DFT results

formula  space group  lab value  theory  remark  total magnetic moment per atom [μB/atom]
FeLiO4P  I-4, #82  FeLiO4P (orthorhombic olivine, Pnma): saturation moment per atom 0.6286 μB (single crystal, in a saturating field, 5 K, pulsed-field magnetization)  RPBE  -  0.6
HfCrC2  P4/mmm  -  revTPSS  not the ground state  0.4
O6RuSr2Ti  I4/m, #87  -  PBE  -  0.2
Lu3O7V  C2221, #20  -  r2SCAN  -  0.0